Q: What does GGA-PBE give for MoWS₂Se₂ [P-6m2, No. 187]?
A: The conduction-band effective mass is 0.64 m_e.

Q: What does AM05 give for B2 MgAu [Pm-3m, No. 221]?
A: The cell volume per atom is 17.3 A^3/atom.
Measurements on MgAu (Pm-3m) find a volume of 17.31 Å³/atom (diffraction).

Q: What does GGA-PBE give for Sn₄S₅Se₃ [Pm, No. 6] (remark: doubtful: it includes the strain energy of another functional's geometry)?
A: The E_f is -0.30 eV/atom.

Q: What does LDA give for Al₂PAs [P-4m2, No. 115]?
A: The E_f is -0.53 eV/atom.

Q: What does SevenNet-0 (machine-learned potential) give for Na₂H₃CO₄F [P2₁/m, No. 11] (ε_biax = +1% in the (010) plane)?
A: The cell volume per atom is 10.5 A^3/atom.

Task: estimate the PBE+U result for Sr₃CoMnO₆ [R-3c, No. 167].
Answer: largest local magnetic moment (spin contribution) 4.170 μ_B

Q: What does PBEsol+SOC give for Pb₂ZnS₂Te [I4mm, No. 107] (cell parameters taken from Pb₂SnS₂Te)?
A: The DOS within ~0.2 eV of EF is 0.214 states/eV per atom.

Task: estimate the PBE+D3(BJ) result for HgPBr [Cm] (-0.75% biaxial strain in the (001) plane).
Answer: maximum first-shell Hg–neighbour separation r_max 2.534 Å and ε⊥ (normal to the (001) plane) 0.278 %

Q: What does GGA-PBEsol give for Ru₂FeNi [C2/m, No. 12] (ε_biax = -2.4% in the (001) plane)?
A: The unit-cell parameter a is 8.223 Å, the b lattice parameter is 2.529 Å, the c-axis length is 4.602 Å, the mass per unit volume is 11.13 g/cm³, the average nearest-neighbor distance ⟨dNN⟩ is 2.500 Å and the minimum first-shell distance around Fe is 2.520 Å.

Q: What does AM05 give for MnFeCo₂Pt₂Ni₂ [P4/mmm, No. 123]?
A: The DOS within ~0.4 eV of EF is 1.011 states/eV per atom, the spin polarization around the Fermi energy is -21.32 % and the largest local magnetic moment (spin contribution) is 3.288 μ_B.

Task: estimate the PET-MAD-S 1.6 (machine-learned potential) result for AgAl [Pmmn, No. 59] (remark: without LO-TO splitting).
Answer: highest-frequency Γ mode without LO–TO splitting 275 cm-1

Q: What does GGA-PBEsol give for BaPbZr₂O₆ [Pmm2, No. 25]?
A: The cell volume per atom is 14.6 A^3/atom.

Q: What does PBE+D3(BJ) give for WMo3S8 [Imm2] (+5.4% shear strain between [100] and [001])?
A: The orientationally averaged effective hole mass (harmonic average) is 0.694 m_e, the strain energy is 14.35 meV/atom and the shearing stress (τ) is 4.897 GPa.

Task: estimate the GGA-PBEsol result for orthorhombic barium titanate (ε_biax = -2.4% in the (001) plane).
Answer: theoretical Eg 2.03 eV
Measurements on unstrained BaTiO3 (tetragonal, P4mm) find a band gap of 3.2 eV.

Task: estimate the GGA-PBE result for CdSc₂O₄ [Fd-3m, No. 227].
Answer: conduction-band effective mass 0.37 m_e

Q: What does r²SCAN give for PbSrNb₂O₆ [P4/mmm, No. 123] (ε_biax = -1.2% in the (001) plane)?
A: The unit-cell parameter a is 3.994 Å, the c-axis length is 8.188 Å, the mass per unit volume is 7.329 g/cm³, the average nearest-neighbor distance ⟨dNN⟩ is 2.172 Å, the minimum first-shell distance around Pb is 2.824 Å and the maximum first-shell Pb–neighbour separation r_max is 2.899 Å.